Simulation summary

[PBEsol] ScNi intermetallic (Pm-3m, no. 221), at p = 4 GPa: C44 = 57.17 GPa, ν_VRH = 0.324, polycrystalline longitudinal sound velocity = 5.963 km/s, shear sound speed (polycrystalline) = 3.046 km/s, Debye temperature from elastic wave velocities = 414.0 K
[PET-MAD-S 1.6+D3(BJ) (machine-learned potential)] C2GePb (P-4m2, no. 115): C44 = 108.4 GPa, ν_VRH = 0.232, polycrystalline longitudinal sound velocity = 5.372 km/s, shear sound speed (polycrystalline) = 3.172 km/s, Debye temperature from elastic wave velocities = 425.2 K
[vdW-DF-cx] hafnium platinum silicide HfPtSi (F-43m, no. 216): C44 = 85.47 GPa, ν_VRH = 0.329, polycrystalline longitudinal sound velocity = 4.801 km/s, shear sound speed (polycrystalline) = 2.425 km/s, Debye temperature from elastic wave velocities = 305.6 K
[PET-OMAD-S (machine-learned potential)] matlockite-type SrFBr (P4/nmm): C44 = 26.27 GPa, ν_VRH = 0.275, polycrystalline longitudinal sound velocity = 3.876 km/s, shear sound speed (polycrystalline) = 2.158 km/s, Debye temperature from elastic wave velocities = 258.4 K
[PBEsol] Ge3Si (P-4m2, no. 115), under biaxial strain of +3% in the (001) plane: C44 = 61.41 GPa, elastic strain energy = 15.88 meV per atom, avg. in-plane stress (+ = tension) = 3.677 GPa, ν_VRH = 0.189, polycrystalline longitudinal sound velocity = 5.323 km/s, shear sound speed (polycrystalline) = 3.298 km/s
[PBE] purple plague (Al2Au) (Fm-3m, no. 225): C44 = 49.59 GPa, ν_VRH = 0.337, polycrystalline longitudinal sound velocity = 4.563 km/s, shear sound speed (polycrystalline) = 2.262 km/s, Debye temperature from elastic wave velocities = 285.7 K; vs measured: Debye temperature = 192 K (from 197Au recoil-free fraction, Mössbauer recoil-free fraction)
[PET-OMAD-S (machine-learned potential)] beryllium cadmium zinc telluride BeCdZnTe3 (P3m1, no. 156): C44 = 17.42 GPa, ν_VRH = 0.311, polycrystalline longitudinal sound velocity = 3.627 km/s, shear sound speed (polycrystalline) = 1.900 km/s, Debye temperature from elastic wave velocities = 208.4 K
[PBEsol] wurtzite SiGe (P63mc), +2.4% biaxial strain in the (0001) plane: C44 = 43.52 GPa, elastic strain energy = 14.34 meV per atom, avg. in-plane stress (+ = tension) = 4.368 GPa, ν_VRH = 0.189, polycrystalline longitudinal sound velocity = 6.020 km/s, shear sound speed (polycrystalline) = 3.728 km/s
[PBEsol] Rh (Fm-3m): C44 = 212.9 GPa, ν_VRH = 0.254, polycrystalline longitudinal sound velocity = 6.482 km/s, shear sound speed (polycrystalline) = 3.724 km/s, Debye temperature from elastic wave velocities = 516.7 K; vs measured: C44 = 184 GPa (fcc, 300 K), Poisson's ratio = 0.26 (polycrystal, 295 K), longitudinal speed of sound = 6194 m/s (fcc), transverse speed of sound = 3465 m/s, or 3.465 km/s (polycrystal, 293 K), Debye temperature = 478 K (from the low-temperature heat capacity, on a sample of 99.98% purity)
[PET-MAD-S 1.6 (machine-learned potential)] Zr2RuN (P63/mmc): C44 = 59.16 GPa, ν_VRH = 0.306, polycrystalline longitudinal sound velocity = 6.150 km/s, shear sound speed (polycrystalline) = 3.251 km/s, Debye temperature from elastic wave velocities = 436.4 K
[PET-OMAD-S (machine-learned potential)] C40 CrSi2: C44 = 128.9 GPa, ν_VRH = 0.215, polycrystalline longitudinal sound velocity = 8.700 km/s, shear sound speed (polycrystalline) = 5.244 km/s, Debye temperature from elastic wave velocities = 762.7 K; vs measured: C44 = 149.1 GPa (single crystal), Poisson's ratio = 0.16 (single crystal), Debye temperature = 793 K (single crystal, from elastic constants, from the single-crystal elastic constants of Nakamura)
[MACE-MPA-0 (machine-learned potential)] indium scandium nitride In2ScN3 (P-3m1, no. 164): C44 = 77.75 GPa, ν_VRH = 0.258, polycrystalline longitudinal sound velocity = 6.412 km/s, shear sound speed (polycrystalline) = 3.663 km/s, Debye temperature from elastic wave velocities = 522.2 K